Calculated properties

* YZr4O9(1 2 0) surface in P1, #1: DFT-r2SCAN (remark: may be polar) surface energy 1.02 J/m2
* Cs5Ca10Br2Cl2F21 in C2/m, #12: DFT-r2SCAN density 3.79 g/cm³, energy above competing phases 33 meV/atom, cohesive energy 4.93 eV/atom
* Ca4AuSb3 in P-31m: DFT-r2SCAN energy of formation -1.05 eV/atom
* A15 Nb3Si in Pm-3n: DFT-r2SCAN theoretical band gap 0.00 eV; vs measured: band gap = 0 eV (a metal, no gap)
* Sb2SiS6 in P-4: r²SCAN+rVV10 volume 25.5 Å³/atom
* FePd2 in Pnma: DFT-r2SCAN density 10.43 g/cm³, energy above competing phases -6 meV/atom, cohesive energy 4.45 eV/atom, states at Fermi level 0.60 per eV per atom
* Cr3Al2C in P4132: DFT-r2SCAN volume 12.1 Å³/atom
* GeTcS3 in P21/c, #14: vdW-DF-cx density 4.79 g/cm³, energy above competing phases 66 meV/atom
* CuAs2 in P21/c, #14, gap: HSE06, wavelength: 589, thickness: 500: r²SCAN with independent particles and HSE06's gap, where absorption reaches 1 per μm (remark: by direct transitions alone, 0.15 eV above the indirect gap) photon energy at which absorption reaches 1 per μm 1.28 eV
* Mn3RuGaSb5 in P63mc, #186: r²SCAN+rVV10 volume 22.6 Å³/atom
* YInSe2 in R-3m, #166: r²SCAN+rVV10 (remark: the crystal is unstable) energy to give off solid Se 1.04 eV per Se atom
* Li3O in R-3: DFT-r2SCAN volume 14.8 Å³/atom